Compound  Symmetry  System  measured  Theory  Remark  Result
rhombohedral SnMgTiTe4  R3m  -  -  rVV10  -  ΔEf -0.5 eV/atom
bcc Fe  Im-3m  (110) surface, 4.0 Å film  work function = 5.12 eV ((110) face)  optB88-vdW  -  electron work function 4.8 eV
orthorhombic Fe2CoNi(110) surface  Pmmm  slab thickness = 6.2 Å  -  PBE  -  electron work function 4.8 eV
Ti2N2O  Cmc21  (110) surface, 15.6 Å film  -  PBE+U  doubtful: it includes the strain energy of another functional's geometry  specific surface energy 0.3 J m-2
monoclinic Sb2AsPO10  C2  -  -  SevenNet-l3i5 (machine-learned potential)  -  transverse sound velocity vt of the polycrystalline aggregate 3.071 km s⁻¹; θD from the mean sound velocity 428.2 K
trigonal Ga6As5N  P31m  -  -  LDA  doubtful: it includes the strain energy of another functional's geometry  excess enthalpy over a mechanical mixture of P63mc GaN and P63mc GaAs 81.22 meV atom⁻¹
NaCl-type SnSb(001) surface  -  slab thickness = 15.5 Å  -  PBE  doubtful  average DOS within approximately ±0.2 eV of the Fermi level 0.549 states/eV per atom
orthorhombic ordered Hf0.5Zr0.5TiN  Cmmm  neutral native Ti interstitial, periodic cell with 24 atoms  -  r2SCAN  -  displacement d_max of the most displaced host atom 0.545 Å